Calculations on Ta4Rh4Ga2BiSb (I-4) with GGA-PBEsol yield a Debye temperature derived from elastic moduli of 303.8 K. Calculations on BaSrPb4Te6 (C2/m) with WC (remark: doubtful: it includes the strain energy of another functional's geometry) yield a ΔH_f of -0.81 eV per atom. With r²SCAN, we obtain for CuCNSe (P6_3mc, #186) (lattice fixed to that of CuCNS) (remark: without LO-TO splitting) a highest phonon wavenumber at q = 0 (without LO–TO splitting) of 2255 cm⁻¹. With HSE, we obtain for MoNbGe2 (Imm2, #44) a mean density of states in a window of roughly ±0.2 eV centred on E_F of 0.444 states/eV per atom and an average Fermi velocity of 3.806 10⁵ m/s. With SCAN+rVV10, we obtain for SrNiCuZn (R3m) a cell volume per atom of 19.4 Å3/atom. Calculations on SnAu2Mg (Fm-3m, #225) with WC yield a mean density of states in a window of roughly ±0.2 eV centred on E_F of 0.285 states/eV per atom and an average Fermi velocity of 11.14 10⁵ m/s. With r²SCAN, we obtain for Lu6SeS12 (R-3, #148) a calculated density of 5.943 g/cm³, a mean NN distance of 2.575 Å, a length of lattice vector a of 11.42 Å, a unit-cell parameter c of 11.23 Å and a mean bond length between the Se site and its 6 nearest neighbours of 2.604 Å. Calculations on Tl2Li3Br5 (C2/m, #12) (biaxially strained by +1% in the (001) plane) with r²SCAN yield a length of lattice vector a of 14.77 Å, a unit cell dimension b of 4.261 Å, a unit-cell parameter c of 10.10 Å, a calculated density of 4.894 g/cm³, a mean NN distance of 2.707 Å and a shortest center-to-vertex distance in the Br coordination polyhedron of 2.511 Å. Calculations on Sn3Mn4Ba4Ge (I4mm, #107) with GGA-PBEsol (remark: not the ground state; without LO-TO splitting) yield a highest phonon wavenumber at q = 0 (without LO–TO splitting) of 209 cm⁻¹. Calculations on 4H-Ag (P6_3/mmc, #194) (-1.2% axial strain in the [11-20] direction) with GGA-PBEsol yield a mean density of states in a window of roughly ±0.2 eV centred on E_F of 0.273 states/eV per atom, an average Fermi velocity of 13.56 10⁵ m/s and a uniaxial stress σ (positive in tension) of -1.201 GPa. Calculations on Al4Ta2Sc (I4/mmm, #139) with GGA-PBEsol yield a ρ(300 K) of 22.8 uOhm cm. Calculations on CsZn4BiAs2 (P4/mmm) (-1% uniaxial strain along [001]) with r²SCAN yield a mean transverse strain ε_trans of 0.188 %. Calculations on TiRuTe (F-43m) with GW (G0W0 from r2SCAN) yield a computed minimum vertical band gap of 1.415 eV. With r²SCAN, we obtain for Zn2RhLa3 (P4/mmm, #123) a mean density of states in a window of roughly ±0.4 eV centred on E_F of 0.809 states/eV per atom and a highest Gamma-point phonon wavenumber of the calculated cell of 128.3 cm⁻¹. Calculations on Cu (Fm-3m, #225) (-1% axial strain in the [001] direction) with r2SCAN+D3(BJ)-ATM yield a mean density of states in a window of roughly ±0.2 eV centred on E_F of 0.283 states/eV per atom, an average Fermi velocity of 11.45 10⁵ m/s, an intraband plasma frequency ω_p (isotropic average) of 9.328 eV, a basal-plane Drude plasma energy ħω_p of 9.329 eV, an intraband plasma energy for polarisation parallel to the c axis of 9.326 eV and a direction-averaged resistivity scaling figure of merit (ρ_0λ) of 6.502 10⁻¹⁶ Ω m². Experimentally, unstrained Cu (Fm-3m) has a plasma energy of 8.76 eV (Drude fit to optical data) and a plasma energy of 9.3 eV (bulk). With GGA-PBEsol, we obtain for WHf4 (I4/m, #87) a cell volume per atom of 20.2 Å3/atom. With optB86b-vdW, we obtain for Tl2LaAcSe3S (Pm, #6) (remark: doubtful: it includes the strain energy of another functional's geometry) a mixing enthalpy with respect to P2/m AcLaTl2Se4 and P2/m AcLaTl2S4 of 4.161 meV per atom. With HSE03, we obtain for Sn3Ge4C (P3m1) (-1% uniaxial strain along [0001]) a cell volume per atom of 23.9 Å3/atom. Calculations on Al3GaNAs3 (R3m, #160) with GGA-PBEsol yield a ΔH_f of -0.28 eV per atom. With r²SCAN, we obtain for SnSiC (Imm2, #44) a mean density of states in a window of roughly ±0.2 eV centred on E_F of 0.187 states/eV per atom. Calculations on ZrAg2Cs2S4 (C222, #21) with GGA-PBEsol yield an incompressibility of 27 GPa. Calculations on ordered PbGe0.25Sn0.75 (Cmm2, #35) with LDA (remark: without LO-TO splitting) yield a highest phonon wavenumber at q = 0 (without LO–TO splitting) of 196 cm⁻¹. With MS0, we obtain for Ru3Nb (P6_3/mmc, #194) a cell volume per atom of 14.4 Å3/atom. Calculations on MoP2 (Cmc2_1, #36) (biaxially strained by +2% in the (100) plane) with r2SCAN+rVV10 yield a mean density of states in a window of roughly ±0.2 eV centred on E_F of 0.150 states/eV per atom, a strain-induced change in total energy of 14.46 meV per atom and an average in-plane stress (tensile positive) of 7.706 GPa. Calculations on ZnAuIrZr (I-4m2, #119) with r²SCAN (remark: doubtful) yield an e-ph resistivity at 300 K (I ∥ ab) of 48.50 uOhm cm, a phonon-limited resistivity along the c axis at 300 K of 63.21 uOhm cm, a λ of 0.163 and an electron mean free path λ (300 K) of 15.36 nm. With r2SCAN+D3(BJ), we obtain for 2H-WSe2 (applied [11-20]–[0001] shear of +1.5%) (remark: without LO-TO splitting) a highest phonon wavenumber at q = 0 (without LO–TO splitting) of 311 cm⁻¹. In experiments on unstrained WSe2 (P63/mmc), the highest zone-centre phonon is 310 cm⁻¹ (resonant Raman scattering). Calculations on Ga2Zr (P6/mmm, #191) (applied [0001]–[11-20] shear of +4.5%) with r²SCAN yield a minimum optical phonon frequency ω_min at the Γ point (imaginary modes negative) of 20.89 cm⁻¹. With GGA-PBEsol, we obtain for L11 CuPt (under 3 GPa pressure) a mean density of states in a window of roughly ±0.2 eV centred on E_F of 0.423 states/eV per atom and an average Fermi velocity of 7.420 10⁵ m/s. With HSE, we obtain for ZnMgSr2N (P4/mmm, #123) a minimum optical phonon frequency ω_min at the Γ point (imaginary modes negative) of 55.07 cm⁻¹. Calculations on AlNiP (F-43m, #216) with SCAN yield a ΔH_f of -0.61 eV per atom. Calculations on Al2AgCuBr8 (C2, #5) with r2SCAN+D4 yield a cell volume per atom of 30.2 Å3/atom. With MACE-MPA-0 (machine-learned potential), we obtain for GaAgPtPd (I4/mmm, #139) (biaxially strained by -2% in the (001) plane) a strain-induced change in total energy of 4.306 meV per atom and an average in-plane stress (tensile positive) of -2.328 GPa.